We ran PBE0@PBE on ordered WS1.5Te0.5 (P3m1) (+1% axial strain in the [1-100] direction) and found that its theoretical smallest direct gap is 2.232 eV. When Cu2ScGaO4 (P-3m1) is calculated with GW (G0W0 from PBE), the theoretical E_g is 2.2 eV. We ran Stillinger-Weber (force field) on ordered Cd0.5Hg0.5S0.5Te0.5 (P3m1) and found that its compression modulus is 51 GPa. When Tl2ZnFeF7 (Imma) is calculated with r2SCAN meta-GGA, the net spin moment is 0.0 Bohr magnetons per atom. When HfZrO4 (Pmmn) (+1% uniaxial strain along [010]) is calculated with DFT (PBE), the average volume per atom is 11 Å3/atom. We ran DFT (PBE) on CaAl2ZrO6 (R32) and found that its theoretical smallest direct gap is 3.680 eV. When WO3 (P4/nmm) is calculated with DFT (PBEsol), the average volume per atom is 14 Å3/atom. In experiments on WO3 (P4/nmm), the volume is 13.83 Å³/atom (diffraction). When gamma′-Ni3Al (at 4 gigapascals) is calculated with DFT-LDA (remark: doubtful: the smearing may have much effect on the result), the DOS within ~0.2 eV of E_F is 1.118 states/eV per atom, the mean carrier speed at the Fermi energy is 2.165 10⁵ m/s and the largest local magnetic moment (spin contribution) is 0.001 μ_B. As measured, Ni3Al (cubic Cu3Au type (L1_2), Pm-3m) at ambient pressure has an ordered moment of 0.075 μB (for Ni, magnetisation). When Zn2Ge2AsP3 (C2) (at 1.5 GPa) is calculated with HSE06@PBE, the theoretical E_g is 1.8 eV. We ran DFT (PBEsol) on rock-salt SrS and found that its m_e* is 0.40 m_e. When GaB3N2P2 (Imm2) is calculated with PBE+D3(BJ), the a-axis lattice constant is 3.001 Å, the b is 14.90 Å, the c-axis length is 5.092 Å, the ρ_calc is 2.801 g cm⁻³, the ⟨d_NN⟩ is 1.705 Å and the minimum distance from N to its nearest neighbors is 1.430 Å. When ScAlN2 (R-3m) is calculated with DFT (PBEsol), the average volume per atom is 10 Å3/atom. When a 2D slab of RuNiCl6 is calculated with DFT (PBE), the EA is 5.8 eV. When DyCo3B4O12 (R32) is calculated with PBE+U, the heat of formation is -2.4 eV/atom. When ordered Sn0.1Ge0.9 (Imm2) (+0.75% axial strain in the [100] direction) is calculated with GFN1-xTB (tight binding), the average volume per atom is 25 Å3/atom. We ran optB86b-vdW on HfTi2VSi4 (Pmmm) (remark: doubtful: it includes the strain energy of another functional's geometry) and found that its heat of formation is -0.4 eV/atom. We ran DFT (PBE) on TiNb3Co8 (P-4m2) and found that its average volume per atom is 13 Å3/atom. When ordered Ge0.625Si0.375 (P3m1) (at 4 gigapascals) is calculated with GFN1-xTB (tight binding) (remark: without LO-TO splitting), the highest phonon wavenumber at q = 0 (without LO–TO splitting) is 468 cm⁻¹. We ran DFT (PBEsol) on Ti5NiBSi2 (Amm2) (+1% (001) biaxial strain) and found that its average volume per atom is 14 Å3/atom. When NdCd (Pm-3m) (+1% biaxial strain in the (110) plane) is calculated with DFT (PBEsol), the net spin moment is 1.9 Bohr magnetons per atom. When ordered Sn0.3Ge0.3Si0.4 (Imm2) (-0.75% axial strain in the [010] direction) is calculated with GFN1-xTB (tight binding), the elastic strain energy is 0.359 meV per atom and the uniaxial stress (tension positive) is -0.566 GPa. When Sn2ZnSeTe2 (P3m1) is calculated with DFT (PBE), the wavenumber of the lowest-lying optical phonon at the Brillouin zone centre (negative if imaginary) is 15.66 cm⁻¹. We ran optB88-vdW on SnReS2Se2 (P3m1) and found that its heat of formation is -0.1 eV/atom. When CsKAgScCl6 (F-43m) is calculated with DFT (PBE), the theoretical E_g is 3.3 eV. When Cs3LuCl3Br3 (R3m) (at 1 gigapascals) is calculated with DFT (PBE), the m_e* is 0.40 m_e. We ran DFT (PBE) on C49 ZrSi2 and found that its heat of formation is -0.7 eV/atom. Measurements on it find a formation enthalpy of -159 kJ/mol, or -0.549 eV/atom (C49, 298 K). When GeSc2SeTe3 (Imm2) is calculated with SevenNet-0 (machine-learned potential), the heat of formation is -0.9 eV/atom. We ran DFT (PBEsol) on Pb2SnHgTe4 (P4/mmm) (+3% biaxial strain in the (110) plane) and found that its out-of-plane strain normal to (110) is -0.839 %. We ran DFT (PBEsol) on Hf3Ti2Ga3 (P6_3/mcm) (-0.8% (0001) biaxial strain) and found that its a-axis lattice constant is 7.721 Å, its c-axis length is 5.412 Å, its ρ_calc is 9.989 g cm⁻³, its ⟨d_NN⟩ is 2.702 Å, its minimum distance from Hf to its nearest neighbors is 2.701 Å and its maximum distance from Hf to its first-shell neighbors is 3.286 Å. When SrPb2Si2 (P-3m1) is calculated with PW91, the heat of formation is 0.0 eV/atom. When NbN (I4_1md) is calculated with MACE-MPA-0+D3(BJ) (machine-learned potential), the compression modulus is 399 GPa. Experiment gives NbN (hexagonal epsilon-NbN, P63/mmc) a bulk modulus of 360 GPa (powder, synchrotron XRD in diamond-anvil cell). When VSnSe4 (P-3m1) (-0.75% axial strain in the [11-20] direction) is calculated with PBE+D3(BJ), the a-axis lattice constant is 3.648 Å, the c-axis length is 11.68 Å, the ρ_calc is 6.019 g cm⁻³, the ⟨d_NN⟩ is 2.608 Å, the minimum distance from Sn to its nearest neighbors is 2.677 Å and the maximum distance from Sn to its first-shell neighbors is 2.682 Å.